{"formula": "monoclinic SrAg2Te2", "sg": "C2/c", "xc": "HSE", "average volume per atom [Å^3/atom]": 31.7}
{"formula": "Co2Pd2Fe", "sg": "I4mm", "xc": "mBEEF", "remark": "doubtful: it relaxed to a cell whose proportions differ from the given one's by over 8%", "average volume per atom [Å^3/atom]": 12.8}
{"formula": "tetragonal CsZnBi", "sg": "P4/nmm", "xc": "PET-MAD-S 1.6 (machine-learned potential)", "average volume per atom [Å^3/atom]": 35.9}
{"formula": "trigonal TaSn2Pt2Se10", "sg": "P-3m1", "case": "under uniaxial strain of +0.8% in the [1-100] direction", "xc": "HSE06+D3(BJ)", "average volume per atom [Å^3/atom]": 21.8}
{"formula": "orthorhombic NbRuIrCu", "sg": "Pmmm", "xc": "GGA-PBEsol", "average volume per atom [Å^3/atom]": 13.9}
{"formula": "rhombohedral ordered Cs1.5K1.5As", "sg": "R-3m", "xc": "r²SCAN", "average volume per atom [Å^3/atom]": 51.7}
{"formula": "C8H10ClNO", "sg": "P-1", "xc": "HSE06+D3", "average volume per atom [Å^3/atom]": 9.4}
{"formula": "hexagonal UAs", "sg": "P63/mmc", "case": "relaxed from the NiAs structure type", "xc": "LDA", "average volume per atom [Å^3/atom]": 22.7, "expt.": "UAs (Fm-3m): volume = 23.96 Å³/atom (diffraction)"}